Computed values

At the r2SCAN meta-GGA level, Li2HfTiPt2Ga2 [P-4m2] shows a volume of 14.8 Å³ per atom. At the r2SCAN+rVV10 level, KTlAgBr6 [C2] shows a volume of 33.3 Å³ per atom. According to r2SCAN meta-GGA, Sc₅Ni₄Au [P4/mmm, tetragonal] has a volume of 16.3 Å³ per atom. At the r2SCAN+U level, Ca₂NiSbO₆ [P2₁/m, monoclinic] shows a volume of 11.5 Å³ per atom. At the r2SCAN+rVV10 level, UHfSe4 [C2/m] shows a volume of 27.9 Å³ per atom. At the r2SCAN meta-GGA level, Ir₄Pt [Immm, orthorhombic] shows a volume of 14.4 Å³ per atom. At the r2SCAN meta-GGA level, BaZn₁₁Al [C2/m, monoclinic] shows a volume of 16.7 Å³ per atom. According to r2SCAN meta-GGA, Ti₄Rh₃ [R3̄, rhombohedral] has a volume of 14.8 Å³ per atom. At the r2SCAN meta-GGA level, Zr₃Rh₂AuZn₃ [P6̄2m, hexagonal] shows a volume of 17.2 Å³ per atom. According to r2SCAN+rVV10, EuRuB [P4/nmm, tetragonal] has a volume of 20.3 Å³ per atom. At the r2SCAN meta-GGA level, NiRhZn2 [P4/mmm] shows a volume of 12.5 Å³ per atom. According to r2SCAN+rVV10, RbTbCdTe₃ [Cmcm, orthorhombic] has a volume of 35.2 Å³ per atom. According to r2SCAN meta-GGA, CmCoH₆ [R3̄m, rhombohedral] has a volume of 7.7 Å³ per atom. According to r2SCAN meta-GGA, Sr₃ScTi₂O₉ [P3̄m1, trigonal] has a volume of 12.5 Å³ per atom. At the r2SCAN meta-GGA level, GdY₂Mg₃ZnGa₂ [Amm2, orthorhombic] shows a volume of 22.6 Å³ per atom. According to r2SCAN meta-GGA, RhIrPt₂ [Pmm2, orthorhombic] has a volume of 14.6 Å³ per atom. At the r2SCAN meta-GGA level, Sr6BiO8 [Fm-3m] shows a volume of 17.9 Å³ per atom. In experiments on VPt (P4/mmm), the volume is 14.08 Å³/atom (diffraction). At the r2SCAN meta-GGA level, VPt [P4/mmm] shows a volume of 14.2 Å³ per atom. In the lab, AlSb2Te2BrCl4 (C2/c) shows a volume of 28.50 Å³/atom (100 K, diffraction). According to r2SCAN+rVV10, AlSb2Te2BrCl4 [C2/c] has a volume of 28.9 Å³ per atom. At the r2SCAN meta-GGA level, ScSbO₃ [C2/c, monoclinic] shows a volume of 13.9 Å³ per atom. According to r2SCAN+rVV10, C₁₄H₈O₃ [P2₁2₁2, orthorhombic] has a volume of 9.3 Å³ per atom. At the r2SCAN meta-GGA level, Mn₂CuSnGe [Pmma, orthorhombic] shows a volume of 16.1 Å³ per atom. According to r2SCAN meta-GGA, Zr₃Pd₂CuZn₃ [P6̄2m, hexagonal] has a volume of 16.9 Å³ per atom. According to r2SCAN meta-GGA, Sr₃ScAl₂O₈ [C2/c, monoclinic] has a volume of 13.8 Å³ per atom.